Calculations on W₃GeSi₅ in Fmm2, No. 42 (ε_biax = +3% in the (001) plane) with PET-MAD-S 1.6 (machine-learned potential) yield an atomic volume of 14.3 Å³ per atom.
With DFT-LDA, we obtain for Mg₃NiO₄ in Pm-3m, No. 221 (remark: not the ground state) an elastic stiffness coefficient c44 of 128.8 GPa, a polycrystalline Poisson's ratio ν (Hill average) of 0.219, a vL (polycrystal) of 8.926 km s⁻¹, a polycrystalline shear wave velocity of 5.353 km s⁻¹ and a Debye characteristic temperature from elastic data of 852.6 K.
With GGA-PBEsol, we obtain for SrCa₂F₆ in P-3m1, No. 164 (ε_biax = -1.2% in the (0001) plane) a cell length a of 3.874 Å, a c-axis lattice parameter of 9.677 Å, a mass density of 3.721 g/cc, an average nearest-neighbour interatomic distance of 2.353 Å, a d_min(F–first shell) of 2.326 Å and a first-shell F bond distance (max.) of 2.750 Å.
With PBE+D3, we obtain for HgSiO₃ in R32, No. 155 a formation energy per atom of -1.42 eV per atom.
With MACE-MPA-0 (machine-learned potential), we obtain for Sc6InN7 in R-3m a GH of 136.4 GPa, a polycrystalline Young's modulus (Hill) of 328.6 GPa, an elastic stiffness coefficient c11 of 398.2 GPa, an elastic stiffness coefficient c12 of 97.84 GPa, an elastic stiffness coefficient c13 of 79.73 GPa and an elastic stiffness coefficient c33 of 360.3 GPa.
With GGA-PBEsol, we obtain for Pb₂CaMoO₆ in Fm-3m, No. 225 a lowest zone-centre optic mode frequency (negative when imaginary) of -200.2 cm-1, a mean electronic dielectric constant ε∞ of 7.353, a direction-averaged n(0) of 2.712 and a Δn (ne − no) of 0.000.
Calculations on Bi₇Br₃ in C2/m, No. 12 (under 1 GPa pressure) with GGA-PBEsol yield an atomic volume of 32.0 Å³ per atom.
Calculations on Y₆WO₁₂ in R-3, No. 148 with GGA-PBE yield an atomic volume of 13.7 Å³ per atom. In experiments on it, the volume is 13.45 Å³/atom (diffraction).
With GGA-PBE, we obtain for MoNbN₂ in P-6m2, No. 187 a mass density of 8.677 g/cc, an average nearest-neighbour interatomic distance of 2.183 Å, a cell length a of 2.954 Å, a c-axis lattice parameter of 5.491 Å and a mean Mo-site bond distance (CN = 6) of 2.176 Å.
With GGA-PBEsol, we obtain for an atomically thin sheet of TiVSe₂Te₂ (under an in-plane biaxial strain of -2%) a net magnetization of 0.19 μB/atom.
With DFT-LDA, we obtain for Pd₂Ge in P6₃/mmc, No. 194 (remark: doubtful: it includes the strain energy of another functional's geometry) a formation energy per atom of -0.39 eV per atom.
With rigid-ion Morse (force field), we obtain for SnGeSi₆O₁₆ in C2, No. 5 (ε_biax = +2% in the (010) plane) an atomic volume of 15.5 Å³ per atom.
Calculations on Bi2AlFeO6 in R3 (on the lattice of Bi2RuFeO6) with GGA-PBEsol yield a maximum site-projected spin moment of 3.870 μ_B.
With DFT-LDA, we obtain for Ag₂Cu₃Se₄ in P-43m, No. 215 (ε_biax = -0.8% in the (001) plane) an E_strain of 0.283 meV per atom and an average in-plane stress (σxx + σyy)/2 (tensile > 0) of -0.262 GPa.
With PBE+D3(BJ), we obtain for CrF₂ in P2₁/c, No. 14 (ε_biax = -1.2% in the (100) plane) a calculated energy band gap of 0.88 eV.
With GGA-PBEsol, we obtain for W₂MoCo in Fm-3m, No. 225 a cell length a of 6.123 Å, a mass density of 15.12 g/cc, an average nearest-neighbour interatomic distance of 2.651 Å, a d_min(Mo–first shell) of 2.651 Å and a first-shell Mo bond distance (max.) of 2.651 Å.
Calculations on ZnI2 in P42/nmc with r2SCAN+D4 (remark: doubtful) yield a mh* (harmonic average over directions) of 0.721 m0.
Calculations on MgHg2BeO4 in Pmmm (at 3 GPa) with PET-MAD-S 1.6 (machine-learned potential) yield an atomic volume of 11.7 Å³ per atom.
Calculations on HfSi5Ge6 in P-4m2 with PET-OMAD-S (machine-learned potential) yield a formation energy per atom of 0.12 eV per atom.
With revPBE, we obtain for ScNb₂VB₄ in P1, No. 1 (P1-ordered, unlike-pair fraction 50%) (remark: doubtful: it includes the strain energy of another functional's geometry) a formation energy per atom of -0.70 eV per atom.
Calculations on PbSi₃C₄ in Amm2, No. 38 (Imm2-ordered) with PET-OMAD-S (machine-learned potential) yield a formation energy per atom of 0.35 eV per atom.
With DFT-LDA, we obtain for fcc Ir in Fm-3m an atomic volume of 13.9 Å³ per atom. In the lab, Ir (Fm-3m) shows a volume of 14.15 Å³/atom (diffraction).
With GGA-PBE, we obtain for Zr₂Rh₄AlSb in R-3m, No. 166 (remark: doubtful: it includes the strain energy of another functional's geometry) a formation energy per atom of -0.82 eV per atom.
With PET-OMat-S (machine-learned potential), we obtain for GaAlNSb in Pmm2, No. 25 an atomic volume of 19.0 Å³ per atom.